Q: What does r²SCAN+rVV10 give for the (001) surface of tetragonal scheelite BiVO4 (I41/a)?
A: The ionization energy is 7.46 eV.

Q: What does r2SCAN give for CuBe2P2N5 (C2221)?
A: The D_calc is 4.18 g cm⁻³, the decomposition energy (negative if stable) is 158 meV atom⁻¹ and the cohesion energy is 4.93 eV per atom.

Task: estimate the r2SCAN result for YAg4Sn3Te8 (R-3m).
Answer: D_calc 6.97 g cm⁻³, decomposition energy (negative if stable) 34 meV atom⁻¹, cohesion energy 3.11 eV per atom and DOS at EF 0.23 per eV per atom

Task: estimate the r2SCAN result for CsY6Si8 (Immm).
Answer: mean atomic volume 24.4 Å3/atom

Task: estimate the a hydrogen-like model (on r²SCAN's band mass) result for S vacancy in BaThS3 (Pnma) (remark: a hydrogen-like estimate).
Answer: depth of the defect donor level from the conduction band edge (HSE06 hybrid functional) 0.03 eV and HSE06-calculated depth of the deepest anion vacancy defect level, measured from the nearer of the VBM and CBM 0.12 eV

Task: estimate the HSE06 result for Sr2CeRuO6 (P21/c).
Answer: calculated min. direct gap 1.95 eV

Q: What does r2SCAN give for the SrBiSbO6 (11-22) surface (P312)?
A: The surface energy per unit area is 0.96 J/m^2.

Task: estimate the G0W0 with spin-orbit coupling result for ordered AlSb0.5As0.5 (P-4m2).
Answer: calculated bandgap energy 1.45 eV

Q: What does r2SCAN give for Hf2TiSn2C2 (R-3m)?
A: The K0 is 135 GPa.

Q: What does r2SCAN give for the Ba24RhSb5I30 (201) surface (C2/m)?
A: The surface energy per unit area is 0.14 J/m^2.

Task: estimate the HSE06 result for Pr6Dy9H4O15F11 (Cm) (remark: 4f levels left out).
Answer: calculated energy gap including spin-orbit interaction 5.33 eV

Q: What does RPBE give for the Co2AlB2 (111) surface (Cmmm)?
A: The E_ads(H) from RPBE is -0.30 eV, the E_ads(N) from RPBE is -0.62 eV and the hydrogen adsorption energy minus nitrogen adsorption energy calculated with the RPBE functional is 0.33 eV.

Task: estimate the r2SCAN result for W9Au6Si16 (I4/mmm).
Answer: rigidity modulus 126 GPa and tensile modulus 315 GPa

Task: estimate the r²SCAN+rVV10 result for Al3SbI6 (P21).
Answer: ΔEf -0.61 eV per atom

Task: estimate the r²SCAN+rVV10 result for In31Bi29O (P1).
Answer: ΔEf -0.05 eV per atom

Q: What does r²SCAN+rVV10 give for Ba5Zn3O (P4/mmm)?
A: The rigidity modulus is 18 GPa and the tensile modulus is 43 GPa.

Q: What does r2SCAN give for V14Cd3C7 (R3m)?
A: The ΔEf is -0.45 eV per atom.

Q: What does r²SCAN+rVV10 give for W2Fe2GaSb (I-42d)?
A: The net magnetization is 0.00 μB per atom.

Task: estimate the r²SCAN+U result for SrMn2O8 (Fddd).
Answer: D_calc 3.65 g cm⁻³ and decomposition energy (negative if stable) 242 meV atom⁻¹

Task: estimate the r2SCAN result for FeNiGe (F-43m).
Answer: mean atomic volume 14.2 Å3/atom

Task: estimate the the study of doping limits (r²SCAN+rVV10, against HSE06's band edges) result for GaSiTe (P-3m1).
Answer: n-type Fermi-level limit below EC 0.03 eV and p-type doping limit relative to the valence band maximum -0.81 eV

Task: estimate the r²SCAN+U result for Li2PbW3O12 (P2/c).
Answer: mean atomic volume 11.5 Å3/atom

Q: What does r²SCAN+rVV10 give for Y6In3O2 (I4/mmm)?
A: The ΔEf is -1.51 eV per atom.

Task: estimate the r2SCAN result for IrSe2 (P-3m1).
Answer: mean atomic volume 20.4 Å3/atom
As measured, IrSe2 (Pnma) has a volume of 19.35 Å³/atom (diffraction).

Task: estimate the r²SCAN+rVV10 result for Ca5YWO5NF6 (P1).
Answer: ΔEf -3.52 eV per atom

Q: What does r2SCAN give for a neutral Cu monovacancy (VCu) in Cu2GeTe2S (Imm2)?
A: The vacancy-induced change in total magnetic moment is 0.00 μ_B.

Q: What does r2SCAN give for the H interstitial (H_i) in Fe10GaB3 (Fm-3m)?
A: The binding energy of an extra hydrogen atom to the host lattice is -0.15 eV, the ΔV on adding one H atom is 2.5 Å³, the change in total magnetization of the cell upon insertion of one H atom is 0.52 μ_B and the drop in the cell's total magnetization with one H atom added is -0.52 μ_B.

Q: What does r2SCAN give for the Li2PbO2 (01-1) surface (P-1)?
A: The surface energy per unit area is 0.36 J/m^2.

Q: What does r²SCANh give for BaSrCeO4 (Pnma)?
A: The ΔEf is -3.25 eV per atom.

Task: estimate the HSE06 result for Cs2MgSiS4 (C2).
Answer: net magnetization 0.00 μB per atom

Q: What does HSE06 give for KLuO2 (R-3m)?
A: The calculated min. direct gap is 5.45 eV.

Q: What does the study of a defect (r²SCAN, against HSE06's band edges) give for the H interstitial (H_i) in BeAl27C20As (Cm)?
A: The mid-gap defect formation energy in the most favourable chemical-potential limit is 1.12 eV.